Calculated properties

Cu₅PtNi₅W (Cm) by EAM (force field) (remark: doubtful: it relaxed to a cell whose proportions differ from the given one's by over 8%) -> atomic volume 11.7 Å3/atom
Zn₂Hg₂CdTe₅ (R3m) by SevenNet-0 (machine-learned potential) -> atomic volume 33.7 Å3/atom
β-platinum(IV) oxide by DFT-PBEsol -> atomic volume 10.6 Å3/atom
Cu2InGaSe2Te2 (C2) by DFT-HSE06 -> atomic volume 26.3 Å3/atom
Hf₄C₂SiGe (P-6m2) by DFT-r2SCAN -> atomic volume 15.6 Å3/atom
TaW2Mo4 (Cm) by PET-OMAD-S (machine-learned potential) -> atomic volume 15.7 Å3/atom
CuAgS₆ (C2/m) by r2SCAN+D4 -> atomic volume 21.1 Å3/atom
Sn₂InAg₇ (C2/m) by DFT-r2SCAN -> atomic volume 19.2 Å3/atom
Sc₄TeSe (Cmcm) by DFT-HSE06 -> atomic volume 21.0 Å3/atom
Y3Sc2AlN6 (C2/m) by DFT-PBEsol -> atomic volume 12.3 Å3/atom
Bi₃ScSe₆ (P2₁/m) by DFT-PBEsol -> atomic volume 26.8 Å3/atom
Li₂Cs₂SiO₄ (P-1) by SevenNet-0+D3(BJ) (machine-learned potential) -> atomic volume 16.0 Å3/atom
Ti₂HfZr₃GeSi₂ (Amm2) by DFT-PBEsol -> atomic volume 17.9 Å3/atom
TiCa₂SiSe₂O₁₂ (C2) by MACE-MPA-0 (machine-learned potential) -> atomic volume 12.0 Å3/atom
nickel monosulfide (NiS) (P4₂/mmc) by DFT-PBEsol -> atomic volume 15.3 Å3/atom [experiment: NiS (R3m): volume 13.96 Å³/atom (diffraction)]
CuAgMg (P4/nmm) by r2SCAN+SOC -> atomic volume 15.8 Å3/atom
H₃SeBr (R3m) by rev-vdW-DF2 (remark: doubtful: it relaxed to a cell whose proportions differ from the given one's by over 8%) -> atomic volume 16.3 Å3/atom
PdLi₂Br₆ (P-31m) by DFT (LDA) -> atomic volume 23.4 Å3/atom
cubic KTO by DFT (LDA) -> atomic volume 12.3 Å3/atom [experiment: volume 12.69 Å³/atom (298 K, diffraction)]
A15 SnTa₃ by WC -> atomic volume 18.3 Å3/atom [experiment: volume 18.36 Å³/atom (diffraction)]
Ni₄Pt₄Fe₃ (Immm) by DFT-PBEsol -> atomic volume 12.5 Å3/atom
Ga₄BP₄Sb (R3m) by MACE-MPA-0 (machine-learned potential) -> atomic volume 20.4 Å3/atom
CsI2Br (Pnma) by DFT-HSE06 -> atomic volume 47.6 Å3/atom
Sn₄Se₃S₂ (Cm) by MACE-MPA-0 (machine-learned potential) -> atomic volume 26.8 Å3/atom